Calculated properties

| Crystal | Symmetry | System | observed | Functional | Calculated band gap [eV] |
|---|---|---|---|---|---|
| NiSi | - | (001)-cut slab, film thickness ~9 Å | - | DFT-r2SCAN | 0.00 |
| HfZrS2Se2 | Cm | - | - | GLLB-SC | 1.21 |
| rutile TiO2 | P42/mnm | (100) surface, 4.6 Å film | bulk TiO2 (rutile, P42/mnm): band gap = 3.1 eV (bulk) | DFT-PBEsol | 3.27 |
| CdI2-type GeI2 | P-3m1 | atomically thin sheet, 2-layer-thick film | bulk GeI2 (P-3m1): band gap = 2.59 eV (optical measurement) | HSE06@PBE | 2.74 |
| (11-20) Ga2CS surface | R3m | 7.0 Å thick | - | HSE06@PBE | 1.76 |
| Mg3ICl5 | P31m | sheet, 2 layers | - | HSE06@PBE | 6.01 |
| YScIn2N4 | Pmm2 | - | - | GW (G0W0@PBEsol) | 1.99 |
| lautite (CuAsS) | Pnma | (010) facet, 5.7 Å thick | - | DFT-r2SCAN | 1.10 |
| SnMoSe2S2 | Pm | - | - | revPBE | 0.00 |
| IrPtGeSi | P2_1/m | - | - | DFT-PBE | 0.00 |
| (11-20) α-NaFeO2-type SrHfN2 surface | - | 6.6 Å thick | - | DFT (LDA) | 0.94 |
| Ge2BiSbTe4Se | Cm | - | - | HSEsol | 0.24 |
| Si9Ge3N16 | P1 | - | - | DFT (LDA) | 4.06 |
| ScSe | - | (110)-cut slab, film thickness ~12 Å | - | DFT-PBEsol | 0.00 |
| CoAl5 | P2/m | - | - | DFT-PBEsol | 0.00 |
| In2SeS | R3m | sheet, 2 layers | - | HSE06@PBE | 1.85 |
| 1T'-TaTe2 | C2/m | - | band gap = 0 eV (metallic, no gap) | DFT-PBEsol | 0.00 |
| Be10ZnCdO12 | P1 | - | - | HSE06@PBE | 5.03 |
| WMoSe4 | Pmmn | - | Mo0.5W0.5Se2 (monolayer, P63/mmc): optical gap = 1.65 eV (monolayer, 12 K, photoluminescence) | DFT-HSE06 | 1.30 |
| InAl2GaO6 | R3 | - | - | DFT-PBE | 2.93 |
| WSSe | Imm2 | sheet, 1 layer | WSSe (P3m1): optical gap = 1.84 eV (film, 1 layer, photoluminescence band centre) | PBE+D3(BJ) | 1.68 |
| defect chalcopyrite CdGa2Se4 | I-4 | - | band gap = 2.43 eV | HSE06@PBE | 2.09 |
| PbSe | Cmcm | - | PbSe (Fm-3m): band gap = 0.27 eV (approximate) | WC | 0.66 |
| (110) MgTe surface | Fm-3m | 12.5 Å thick | bulk MgTe (phase not stated): band gap = 3.5 eV (approximate value) | DFT-PBEsol | 0.54 |